DFT results

Magnéli phase W10O29 by optB88-vdW => lattice parameter a 12.139 Å, b-axis lattice constant 3.805 Å, cell length c 23.821 Å, crystallographic angle β 94.42 degrees; vs observed: a = 12.08, b = 3.782, c = 23.62 Å (polycrystal, powder X-ray diffraction, on the paper's own axes)
ScPd (Pm-3m) by HSE06+D3 => lattice parameter a 3.240 Å; vs observed: a = 3.283 Å (CsCl type)
B1 silver bromide by r2SCAN+rVV10 => lattice parameter a 5.735 Å; vs observed: a = 5.77 Å (fcc)
rock-salt samarium monosulfide, 4f states included as valence states by HSEsol => lattice parameter a 5.898 Å; vs observed: a = 5.97 Å
tetragonal neodymium ditelluride (P4/nmm) by revPBE => lattice parameter a 4.552 Å, cell length c 9.217 Å; vs observed: a = 4.413, c = 9.026 Å (diffraction)
corundum-type rhodium(III) oxide by optB86b-vdW => lattice parameter a 5.155 Å, cell length c 13.872 Å; vs observed: a = 5.108, c = 13.87 Å (corundum, low-temperature modification)
triclinic potassium tetraborate (P-1) by optB88-vdW => lattice parameter a 6.502 Å, b-axis lattice constant 9.554 Å, cell length c 10.417 Å, unit-cell parameter α 89.44 degrees, crystallographic angle β 77.21 degrees, interaxial angle gamma 78.75 degrees
L12 Mn3Ir (Pm-3m) by revPBE => lattice parameter a 3.718 Å; vs observed: a = 3.78 Å (L12 (AuCu3 type))
AlB2-type scandium diboride (P6/mmm) by LAK => lattice parameter a 3.151 Å, cell length c 3.540 Å; vs observed: a = 3.146, c = 3.517 Å (AlB2 type)
Sc2Co (I4/mcm) by r2SCANh => lattice parameter a 6.406 Å, cell length c 5.661 Å; vs observed: a = 6.377, c = 5.618 Å (diffraction)
rhombohedral thallium arsenic selenide (R3m) by r2SCAN-L => lattice parameter a 10.151 Å, cell length c 7.170 Å; vs observed: a = 9.8, c = 7.08 Å
CsSCN (Pnma) by r2SCAN+D4 => lattice parameter a 7.986 Å, b-axis lattice constant 6.252 Å, cell length c 8.382 Å; vs observed: a = 7.978, b = 6.332, c = 8.332 Å (diffraction, on the paper's own axes)
CePt2 (Fd-3m) by r2SCAN+D3 => lattice parameter a 7.718 Å; vs observed: a = 7.71 Å (Cu2Mg type (C15))
chalcopyrite copper indium telluride by vdW-DF-cx => lattice parameter a 6.207 Å, cell length c 12.450 Å; vs observed: a = 6.179, c = 12.36 Å (tetragonal)
cubic Cu3CdTi4O12 (Im-3) by r2SCAN+D4 => lattice parameter a 7.367 Å; vs observed: a = 7.384 Å (ceramic)
scacchite (MnCl2) (R-3m) by RPBE => lattice parameter a 3.776 Å, cell length c 21.705 Å; vs observed: a = 3.686 Å (CdCl2 type)